Calculated properties

With SevenNet-l3i5+D3(BJ) (machine-learned potential), we obtain for monoclinic ZrO2 in P21/c a formation energy from the elements of -3.4 eV atom⁻¹. Measurements on ZrO2 (P21/c) find a formation enthalpy of -263.04 kcal/mol (α, monoclinic, single crystal, 298.15 K).

With DFT-PBEsol, we obtain for D022 NbPd3 in I4/mmm a V/N of 15 Å^3/atom. Experimentally, NbPd3 (I4/mmm) has a volume of 14.90 Å³/atom (diffraction).

With DFT-PBE, we obtain for corundum-type Ti2O3 in R-3c a V/N of 11 Å^3/atom. When it is measured, the volume is 10.53 Å³/atom (diffraction).

With revPBE, we obtain for Au3Li in Pm-3m (remark: doubtful) a density of states N(E) averaged over approximately E_F ± 0.4 eV of 0.248 states/eV per atom.

Calculations on a neutral Ag vacancy (V_Ag) (next to 8 Ag, 2 In and 2 Sn) in tetragonal Ag6InSn intermetallic in P4/mmm (32-atom cell, μ_i = μ_i(pure element)) with DFT-r2SCAN (remark: doubtful: it includes the strain energy of another functional's geometry) yield a defect formation energy of 0.4 eV.

Calculations on a rhombohedral RbLuOS(11-20) slab in R3m (3.7 Å slab) with PBE+D3(BJ) yield a calculated direct band gap of 2.839 eV.

With DFT-PBE, we obtain for the (110) surface of cubic CsO4Cl in F-43m (5.7 Å film) (remark: doubtful: the cells may differ in a second way, such as a distortion that only some of them made, so their differences needn't come from the stated change) a VBM depth below vacuum of 7.0 eV.

Calculations on a (10-10) film of Pd (about 14 Å thick) with DFT-PBE yield a calculated energy band gap of 0.0 eV.

Calculations on monoclinic yttrium indium hafnium oxide YInHf2O7 in C2 with revTPSS (remark: doubtful: it includes the strain energy of another functional's geometry) yield an In2Hf2O7–Y2Hf2O7 mixing energy (C2/m endmembers as reference) of 2.389 meV atom⁻¹.

Calculations on neutral antisite Sb on the As sublattice (Sb_As) in rhombohedral InAlAsSb in R3m (28-atom host supercell) with DFT-PBE yield an average displacement of first-nearest-neighbor atoms away from the defect site of 0.138 Å and a max. displacement of host atoms of 0.164 Å.

With DFT-r2SCAN, we obtain for alpha-TiPt a density of states N(E) averaged over approximately E_F ± 0.2 eV of 0.829 states/eV per atom and a mean Fermi speed of 3.806 10⁵ m/s.

With DFT-PBEsol, we obtain for a monoclinic yttrium niobium oxide YNbO4(001) slab in P2/c (10.5 Å slab) an electron affinity χ of 3.7 eV.